Calculations on Sr5Pt4 (C2/m) (same cell size and shape as Ca5Pt4) with DFT-PBEsol (remark: doubtful) yield a density of states within about 0.2 eV of the Fermi level of 0.236 states/eV per atom.

Calculations on CO2-III (Cmce) ([100] axis strained uniaxially by -2.4%) with r2SCAN+D3(BJ) yield a volume of 13.4 Å³ per atom. When unstrained CO2 (Pa-3) is measured, the volume is 14.82 Å³/atom (150 K, diffraction).